AlSCl [R3m], uniaxially strained by +1.6% along [11-20] / rev-vdW-DF2 / volume per atom 23 Å³ per atom
SrCF [C2/m] / DFT (PBEsol) / volume per atom 17 Å³ per atom
SrCu2SiTe4 [I222] / PET-OMat-S (machine-learned potential) / volume per atom 30 Å³ per atom
SbGaN2 [R-3m] / DFT (r2SCAN) / volume per atom 12 Å³ per atom
Mo4S6TeSe [P1] / rev-vdW-DF2 / volume per atom 19 Å³ per atom
CaCu2AsSb [P3m1] / PET-OMat-S (machine-learned potential) / volume per atom 22 Å³ per atom
tetragonal calcium titanium trioxide / DFT (PBEsol) / volume per atom 11 Å³ per atom [experiment: volume = 11.76 Å³/atom (298 K, diffraction)]
Mg2Pd2Ga [Immm] / PET-OMat-S (machine-learned potential) / volume per atom 18 Å³ per atom
SrAuAl2Ge [I4mm] / PET-MAD-S 1.6 (machine-learned potential) / volume per atom 21 Å³ per atom
La3SnC2 [I4/mmm] / DFT (r2SCAN) / volume per atom 25 Å³ per atom
CdSn4Se5 [I4/m] / DFT (r2SCAN) (remark: doubtful: the cells may differ in a second way, such as a distortion that only some of them made, so their differences needn't come from the stated change) / volume per atom 27 Å³ per atom
Ir2TeSeF2 [P3m1], P3m1 order with 50% unlike pairs / rev-vdW-DF2 / volume per atom 18 Å³ per atom
Y5ScNi2Zn4 [C2/m], +1% biaxial strain in the (001) plane / DFT (r2SCAN) / volume per atom 21 Å³ per atom
Hf3SnSe8 [R-3m] / r2SCAN+D3(BJ) / volume per atom 26 Å³ per atom
iron disilicide [Fm-3m] / PET-OMat-S (machine-learned potential) / volume per atom 13 Å³ per atom [experiment: FeSi2 (P4/mmm): volume = 12.88 Å³/atom (diffraction)]
Cu9In4 [P-43m], pressure: 10 GPa / hybrid DFT (HSE06) / volume per atom 14 Å³ per atom